crystal	space group	system	functional	remark	result	experimental value
orthorhombic GeSe	-	atomically thin sheet, 2 monolayers	HSE	-	calculated lowest direct bandgap 1.429 eV	GeSe (Pnma): smallest direct gap = 1.52 eV (nanostructure, 4 layers, diffuse reflectance)
alpha-quartz GeO2(0001) slab	-	7.6-Å-thick slab	HSEsol	-	EA 5.0 eV	-
rhombohedral AuGaS2 (gold gallium sulfide)	R3m	-	PBEsol+D3(BJ)	doubtful: it includes the strain energy of another functional's geometry	formation energy from the elements -0.3 eV atom⁻¹	-
trigonal Cd2HgS2Se(11-20) slab	P3m1	8.6-Å-thick slab	Stillinger-Weber (force field)	-	surface energy 0.8 J/m²	-
Cd3HgSSe3	R3m	-	PET-OMat-S+D3(BJ) (machine-learned potential)	-	atomic volume 28 Å³ per atom	-
zinc-blende ZnSe	F-43m	(110) surface, 18.3 Å film	HSE06@PBE	-	ionization energy 6.4 eV	ionisation energy = 6.82 eV ((110) face)
tetragonal KLiHfN2 (potassium lithium hafnium nitride)	P-4m2	-	GW (G0W0 from PBEsol)	-	calculated VBM–CBM gap 2.6 eV	-
4H-PbI2	-	atomically thin sheet, 2 monolayers	PBEsol+D3(BJ)	-	harmonic average of the effective mass of holes over crystal directions 2.147 m_e	-
tetragonal Li2MgZrO4 (lithium magnesium zirconium oxide)	I-4m2	(100) facet, 8.4-Å-thick slab	GGA-PBEsol	-	ionization energy 5.4 eV	-
Cd2Hg3Zn3S8	P3m1	-	GGA-PBE	-	formation energy from the elements -0.5 eV atom⁻¹	-
trigonal In2SeS	P3m1	-	PBE+D4	doubtful: it includes the strain energy of another functional's geometry	formation energy from the elements -0.5 eV atom⁻¹	-
alpha-cristobalite SiO2	P41212	neutral oxygen vacancy (V_{O}), O-rich limit, 24-atom supercell	r²SCAN	-	defect formation enthalpy ΔH_f 5.5 eV	-
trigonal WMoN2 (tungsten molybdenum nitride)	P3m1	oxygen-on-nitrogen substitution (O_{N}) (site 4 of 4), 25% O-doped	r²SCAN	-	density of states within about 0.4 eV of the Fermi energy 0.435 states/eV per atom	-
Pb3C2Ge	P3m1	(11-20) surface, 8.0 Å film	GGA-PBE	-	surface energy 0.5 J/m²	-
Na2AgBi3S6	P-1	-	HSE06@PBE	-	calculated largest spacing between adjacent energy levels near the Fermi level 1.579 eV; calculated energy gap between occupied and unoccupied states 1.579 eV	-
trigonal GeSi2C2Sn	P3m1	gallium-on-germanium substitution (Ga_{Ge}), 11.1% Ga-doped	DFT-LDA	-	density of states within about 0.4 eV of the Fermi energy 0.123 states/eV per atom	-
TaPtAl2	Pmc21	(010) surface, 17.0 Å film	GGA-PBEsol	-	density of states within about 0.2 eV of the Fermi energy 0.662 states/eV per atom	-
2H beta-GaSe	-	atomically thin sheet, 2 monolayers	rev-vdW-DF2	-	EA 4.3 eV	GaSe (phase not stated): electron affinity = 3.35 eV
LaAlO3	Imma	Zn substituting for Al, 12.5% Zn	GGA-PBEsol	-	net magnetic moment of the simulation cell (spin only) 1 μB; largest single-site spin moment (m_max) 0.110 μB	-
L11 NiCu(11-20) slab	-	6.2-Å-thick slab	GGA-PBEsol	-	surface energy 2.4 J/m²	-
tetragonal ZnMn2Se4 (zinc manganese selenide)	I41/amd	magnesium-on-zinc substitution (Mg_{Zn}), on 1 of 4 sublattice sites	GGA-PBE	-	density of states within about 0.4 eV of the Fermi energy 0.438 states/eV per atom; DOS spin polarization near E_F 66.01 %; net magnetic moment of the simulation cell (spin only) 31.79 μB; largest single-site spin moment (m_max) 3.801 μB	-
graphite (C)	P63/mmc	atomically thin sheet, 1-layer	DFT-LDA	doubtful	workfunction 4.5 eV	C (graphene, P63/mmc): work function = 4.5 eV (monolayer, UPS)
orthorhombic K4Pb2P2BrCl	Immm	-	SevenNet-l3i5 (machine-learned potential)	doubtful: it relaxed to a cell whose proportions differ from the given one's by over 8%	atomic volume 36 Å³ per atom	-
orthorhombic MnSeO3	Pnma	-	MS2	not the ground state	largest single-site spin moment (m_max) 4.541 μB	ordered moment = 4.64 μB (for Mn, 2.6 K, neutron powder diffraction)
monoclinic PtPdSi2 (platinum palladium silicide)	P21/m	at a (010) biaxial strain of -3%, indices referred to the ordered structure's axes	r2SCAN+D3(BJ)-ATM	-	density of states within about 0.4 eV of the Fermi energy 0.210 states/eV per atom	-
TiNbRu4Al2	R-3m	neutral Ti vacancy, 32-atom cell, from the pure elements	GGA-PBEsol	-	defect formation enthalpy ΔH_f 5.2 eV	-
cubic AlGa3P4 (aluminum gallium phosphide)	P-43m	-	GW (G0W0 from PBE)	-	calculated VBM–CBM gap 2.1 eV	-
monoclinic HfZrO4 (hafnium zirconium oxide)	P21/m	(010) facet, 5.4-Å-thick slab	SevenNet-l3i5 (machine-learned potential)	-	surface energy 1.5 J/m²	-
rhombohedral Zr3SnO8 (zirconium tin oxide)	R-3	-	rigid-ion Morse (force field)	-	bulk modulus K 270 GPa	-
cubic Heusler Mn3Ge	Fm-3m	(110) surface, 8.0 Å film	GGA-PBE	doubtful	density of states within about 0.2 eV of the Fermi energy 0.971 states/eV per atom; DOS spin polarization near E_F 11.31 %; largest single-site spin moment (m_max) 2.238 μB	-
PtNiSi2	Pmc21	(010) surface, 17.3 Å film	GGA-PBEsol	-	density of states within about 0.2 eV of the Fermi energy 0.427 states/eV per atom	-
orthorhombic WMoSi4 (tungsten molybdenum silicide)	Cmmm	(100) facet, 9.1-Å-thick slab	GGA-PBE	-	average nearest-neighbor distance ⟨d_NN⟩ 2.542 angstrom; distance between the top and bottom atomic planes of the slab 6.886 angstrom; shortest nearest-neighbor distance 2.516 angstrom	-